We ran WC on AlB2-type scandium diboride (+2.25% shear deformation between [11-20] and [1-100]) and found that its calculated electronic band gap is 0.00 eV. As measured, unstrained ScB2 (P6/mmm) has a band gap of 0 eV (a metal, no gap).
We ran DFT-PBEsol on 2H-SiC in P63mc (+1% biaxial strain in the (10-10) plane, other dimensions held) and found that its calculated electronic band gap is 2.08 eV. In the lab, unstrained SiC (2H, P63mc) shows a band gap of 3.3 eV.
We ran HSE03 on cubic antiperovskite Ca3NBi (constrained to the Ca3NSb lattice) and found that its calculated electronic band gap is 0.81 eV.
When ScGaN2 in P3m1, No. 156 is calculated with GW (G0W0 from PBE), the calculated electronic band gap is 3.44 eV.
We ran GW (G0W0 from PBEsol) on B4 magnesium monoxide (constrained to the ZnO lattice) and found that its calculated electronic band gap is 5.96 eV. In experiments on unstrained MgO (Fm-3m), the band gap is 7.7 eV (direct, optical).
When TaW3 in Cmmm, No. 65 is calculated with DFT (LDA), the calculated electronic band gap is 0.00 eV.
We ran DFT-PBEsol on caesium auride (CsAu) in Pm-3m, No. 221 (ε_biax = +0.5% in the (001) plane) and found that its calculated electronic band gap is 0.78 eV. As measured, unstrained CsAu (CsCl type, Pm-3m) has an optical gap of 2.6 eV (298 K).
When stishovite (silicon(IV) oxide) in P4_2/mnm, No. 136 (2 GPa) is calculated with GW (G0W0 from PBEsol), the calculated electronic band gap is 8.37 eV. As measured, SiO2 (P42/mnm) at ambient pressure has an optical gap of 8.75 eV (single crystal, 290 K, optical absorption threshold).
We ran DFT-PBEsol on RhAgCu2 in P3m1, No. 156 and found that its calculated electronic band gap is 0.00 eV.
We ran LAK on Sr3NSb in Pm-3m, No. 221 (constrained to the Ca3NSb lattice) and found that its calculated electronic band gap is 0.00 eV.
We ran HSE06@PBE on rock-salt barium monotelluride and found that its calculated electronic band gap is 2.16 eV.
When Mg2Si in Fm-3m is calculated with r2SCAN+rVV10, the calculated electronic band gap is 0.40 eV. In the lab, it shows a band gap of 0.77 eV (antifluorite, 0 K).